DFT results

PBEsol predicts that orthorhombic Ag₃Cu₃SnSb (silver copper tin antimonide) in Pmm2 ((001) in-plane biaxial strain of -1%) has a first-shell Ag bond distance (max.) of 3.110 Å and a strain along the (001) plane normal of 1.294 %.
r2SCAN predicts that AgAl in Pm (-1.5% biaxial strain in the (001) plane) has an average volume per atom of 16.2 Å3/atom. Experimentally, unstrained AgAl (R-3m) has a volume of 17.18 Å³/atom (diffraction).
PBEsol predicts that a 2D form of Bi2 Ge1 Te4 (in-plane strain: -0.5%, biaxial) has a lowest ω_opt(Γ) (< 0 if imaginary) of 31.84 1/cm.
PBE predicts that cubic Cs3Sb in Fm-3m (-3% uniaxial strain along [110], other dimensions held) has a mean NN distance of 3.955 Å, a minimum first-shell coordination distance d_min of Cs of 3.951 Å and a first-shell Cs bond distance (max.) of 4.048 Å.
SCAN gives tetragonal PtCoNiSi₆ (platinum cobalt nickel silicide) in I4mm an average DOS within approximately ±0.2 eV of the Fermi level of 0.131 states/eV per atom.
Buckingham (force field) gives anatase titania in I4₁/amd (P = 4 GPa) an average volume per atom of 11.1 Å3/atom. In experiments on TiO2 (I41/amd) at ambient pressure, the volume is 11.35 Å³/atom (298 K, diffraction).
PBEsol gives Sn3SiO8 in Immm a lowest ω_opt(Γ) (< 0 if imaginary) of 98.81 1/cm and an average ε_∞ of 4.364.
LDA+SOC gives CsKTe in F-43m an electron effective mass m* of 0.29 m_e.